DFT results

Crystal & Symmetry & observed & Functional & Remark & Result \\
\hline
tetragonal Ag2 Cd1 Sn1 Te4 & I$\bar{4}$2m, No. 121 & - & HSE & - & calculated smallest direct band-gap energy E$_{g}$,dir 0.59 eV \\
Cs2HfF6 & Fm-3m & Cs2HfF6 (P-3m1): volume 19.65 Å³/atom (diffraction) & HSEsol & - & volume per atom 21.6 Å³/atom \\
orthorhombic Ga1 Sm1 & Cmcm, No. 63 & - & the free ion's multiplets & - & theoretical free-ion effective moment per f ion at 300 K 1.6 Bohr magnetons \\
rhombohedral Li2 Mg1 Mn3 O8 & R$\bar{3}$m, No. 166 & Li2 Mg1 Mn3 O8 (P4332): net moment 0.643 μB/atom (roughly, at 1.8 K, by magnetisation measurements, on a polycrystal); Li2 Mg1 Mn3 O8 (cation-ordered cubic spinel, P4332): ordered moment 3 μB (powder, for Mn, 1.8 K, SQUID magnetisation isotherm up to 7 T) & r2SCAN+U & the magnetic order is undecided & maximum local magnetic moment 2.65 Bohr magnetons; magnetisation μ$_{0M}$ 0.00 T; min(E$_{non}$-FM) − E$_{FM}$ 0.0 meV per magnetic atom \\
tetragonal Ca1 H6 Li2 Sr1 & P4/mmm, No. 123 & - & r2SCAN+rVV10 & - & heat of formation -0.60 eV atom⁻¹ \\
CoSi(OH)6 & P1 & - & r2SCAN+rVV10 & - & density 3.34 g/cm^3; energy relative to competing phases 43 meV/atom; cohesive energy of the solid 4.40 eV atom⁻¹ \\
orthorhombic P1 S3 Tl1 & Immm, No. 71 & - & r2SCAN+rVV10 & - & bulk modulus K 21 GPa \\
tetragonal Eu1 Na1 Os4 P4 & P4/mmm, No. 123 & - & r²SCAN & - & volume per atom 16.7 Å³/atom \\
hexagonal As1 Mo1 Ni1 & P$\bar{6}$2m, No. 189 & - & r²SCAN & - & density 9.51 g/cm^3; energy relative to competing phases 44 meV/atom; cohesive energy of the solid 4.59 eV atom⁻¹; Fermi-level density of states 0.82 per eV per atom \\
half-Heusler TiRhSb & F$\bar{4}$3m, No. 216 & - & r2SCAN+rVV10 & - & heat of formation -0.94 eV atom⁻¹ \\
rhombohedral Al1 Cr1 O3 & R$\bar{3}$, No. 148 & - & GGA-PBE & - & calculated smallest direct band-gap energy E$_{g}$,dir 2.34 eV \\
Ti3VC2Sb2 & P3m1 & - & r²SCAN & - & density 6.60 g/cm^3; energy relative to competing phases 24 meV/atom; cohesive energy of the solid 5.56 eV atom⁻¹; Fermi-level density of states 0.43 per eV per atom \\
tetragonal Al1 O4 Sb1 & P$\bar{4}$2$_{1}$m, No. 113 & - & r²SCAN & - & heat of formation -2.31 eV atom⁻¹ \\
monoclinic Cd1 O7 S2 & P2$_{1}$, No. 4 & - & an optimally tuned hybrid (PBE-based, with a spin-orbit correction) & - & min. direct gap minus E$_{g}$ (optimally tuned hybrid DFT) 0.04 eV \\
rhombohedral F6 Mg1 Pb1 & R$\bar{3}$, No. 148 & - & r²SCAN & - & density 5.22 g/cm^3; energy relative to competing phases -34 meV/atom; cohesive energy of the solid 3.98 eV atom⁻¹ \\
tetragonal B2 Ca1 Fe2 & I4/mmm, No. 139 & - & r²SCAN & - & heat of formation -0.16 eV atom⁻¹ \\
monoclinic Ca1 La2 O6 Ti1 & P2$_{1}$/c, No. 14 & - & r²SCAN & - & total magnetic moment per atom 0.00 μB/atom \\
LiBe2FeO4 & R-3m & - & r2SCAN+U & - & volume per atom 8.1 Å³/atom \\
orthorhombic F10 Mn3 Pd2 & Pbcn, No. 60 & - & r2SCAN+U & - & volume per atom 13.3 Å³/atom \\
cubic Al1 Tc1 Ti2 & Fm$\bar{3}$m, No. 225 & - & r²SCAN & - & heat of formation -0.52 eV atom⁻¹ \\
tetragonal Cu1 I1 Mn1 S1 & P4/nmm, No. 129 & - & GGA-PBE & - & maximum local magnetic moment 3.47 Bohr magnetons; magnetisation μ$_{0M}$ 0.00 T; min(E$_{non}$-FM) − E$_{FM}$ -546 meV per magnetic atom \\
tetragonal K1 La1 O4 Tc1 & P4/nmm, No. 129 & - & r2SCAN+rVV10 & - & maximum local magnetic moment 1.29 Bohr magnetons; magnetisation μ$_{0M}$ 0.00 T; min(E$_{non}$-FM) − E$_{FM}$ -127 meV per magnetic atom \\
rhombohedral S1 Sb2 Te2 & R$\bar{3}$m, No. 166 & - & r2SCAN+D4 & - & volume per atom 30.2 Å³/atom \\
rhombohedral Al1 Mn2 Nb1 O6 & R3, No. 146 & - & r2SCAN+U & - & volume per atom 10.9 Å³/atom \\